Calculated properties

Formula, Space group, Method, Result, experiment
Cu1 N1 V3, Pm-3m, DFT-PBEsol, ν_VRH 0.321; polycrystalline P-wave velocity 7.377 km/s; isotropic aggregate VS 3.784 km/s; Debye characteristic temperature from elastic data 560.1 K, -
S8 Ti1 V2 Zr1, C2/m, rVV10, ν_VRH 0.239, -
Nb3W5, Im-3m, DFT-PBEsol, ν_VRH 0.315; polycrystalline P-wave velocity 5.249 km/s; isotropic aggregate VS 2.726 km/s; Debye characteristic temperature from elastic data 358.4 K, -
Nb6PdGa, Pm-3, DFT-PBEsol, ν_VRH 0.338; polycrystalline P-wave velocity 5.572 km/s; isotropic aggregate VS 2.757 km/s; Debye characteristic temperature from elastic data 359.6 K, -
ScNbO4, F-43m, DFT-HSE06, ν_VRH 0.423; polycrystalline P-wave velocity 7.021 km/s; isotropic aggregate VS 2.559 km/s; Debye characteristic temperature from elastic data 284.3 K, -
ScZr3O, Pm-3m, DFT (LDA), ν_VRH 0.288; polycrystalline P-wave velocity 5.918 km/s; isotropic aggregate VS 3.231 km/s; Debye characteristic temperature from elastic data 412.8 K, -
pyrite-type PtBi2, Pa-3, DFT-PBEsol, ν_VRH 0.357; polycrystalline P-wave velocity 3.189 km/s; isotropic aggregate VS 1.505 km/s; Debye characteristic temperature from elastic data 171.8 K, "Debye temperature 199 K (cubic beta phase, single crystal, calorimetric, relaxation calorimetry)"
cubic perovskite CsMgCl3, -, DFT-r2SCAN, ν_VRH 0.241; polycrystalline P-wave velocity 4.466 km/s; isotropic aggregate VS 2.609 km/s; Debye characteristic temperature from elastic data 290.7 K, -